At the PBE+D3 level, KInS2 (C2/c) shows a cell volume per atom of 27.8 A^3/atom. In the lab, it shows a volume of 27.91 Å³/atom (diffraction). At the r2SCAN+D3 level, cubic BaZrO3 (Pm-3m) shows a cell volume per atom of 14.8 A^3/atom. As measured, it has a volume of 14.73 Å³/atom (diffraction).